First-principles data

| Crystal | Symmetry | Case | Method | Calculated band gap [eV] | observed |
|---|---|---|---|---|---|
| Al2GaP2As | P3m1 | - | HSE06@PBE | 1.86 | - |
| InSb | - | slab model of the (100) surface, ≈14-Å-thick layer | PBE+D3(BJ) | 0.00 | - |
| cubic Na3S4Sb | - | - | GW (G0W0@PBEsol) | 3.29 | - |
| Ca2HN | #164 | (10-10) facet, d_slab = 12.0 Å | HSE06@PBE | 1.47 | - |
| CNNb2 | #156 | (11-20) facet, d_slab = 4.9 Å | GGA-PBE | 0.00 | - |
| CdZn3O4 | Pm | - | HSE06@PBE | 1.93 | CdZn3O4 (alloy, P63mc): band gap = 2.46 eV (film, near-band-edge luminescence) |
| ordered Mg0.5Cd0.5Te | #156 | (11-20) facet, d_slab = 9.1 Å | DFT-LDA | 1.99 | - |
| AlN4Sc2Y | #12 | (010) facet, d_slab = 6.4 Å | GGA-PBEsol | 1.08 | - |
| Hf3P2S3 | #189 | - | GGA-PBEsol | 0.00 | - |
| ordered W0.5Mo0.5Si2 | #67 | (110) facet, d_slab = 3.9 Å | rev-vdW-DF2 | 0.00 | - |
| alpha-Al2O3 | R-3c | - | HSE06@PBE | 7.69 | band gap = 8.8 eV (α, direct) |
| O3SnZn | #12 | (001) facet, d_slab = 15.3 Å | WC | 1.56 | O3SnZn (phase not stated): band gap = 3.5 eV (1e+20 carriers per cm³) |